SnGe4Si7 (space group P1), As-on-Ge substitution (As_Ge) (site 1 of 4), 1-in-8 replacement | GFN1-xTB (tight binding) | calculated electronic gap between occupied and empty levels: 0.000 eV
CuGaW2O8 (space group P2), N substituting for O (site 3 of 4), 3.12% N | PBE0 | calculated electronic gap between occupied and empty levels: 1.378 eV | total spin magnetic moment of the cell: 1 μ_B | maximum site-projected spin moment: 0.740 μ_B
rock-salt CdS (space group Fm-3m), Cu-on-Cd substitution (Cu_Cd), 1-in-16 replacement | LDA | calculated electronic gap between occupied and empty levels: 0.000 eV
zinc-blende GaSb, Si-on-Sb substitution (Si_Sb), 1-in-16 replacement | GGA-PBEsol | calculated electronic gap between occupied and empty levels: 0.000 eV | calculated maximum gap around the Fermi energy: 0.205 eV [expt.: undoped GaSb (zincblende, F-43m): band gap 0.7 eV (300 K)]
Ga7P4Sb3 (space group P1), Te-on-Sb substitution (Te_Sb) (site 3 of 3), 1-in-6 replacement | GGA-PBE | calculated electronic gap between occupied and empty levels: 0.000 eV
YRh3C (space group Pm-3m), neutral C-site vacancy (V_C), 40-atom simulation cell | PBE0 | calculated electronic gap between occupied and empty levels: 0.000 eV
ordered In0.75Al0.25As (space group R3m), Si-on-As substitution (Si_As) (site 2 of 4), x_Si = 6.25% | GGA-PBE | calculated electronic gap between occupied and empty levels: 0.000 eV
GeBi2S2Te2, Br-on-S substitution (Br_S) (6-fold site) in a sheet, 1-in-8 replacement | HSE03 (remark: doubtful: the step to a band edge, which was taken from another method's bands, may not hold here) | calculated electronic gap between occupied and empty levels: 0.000 eV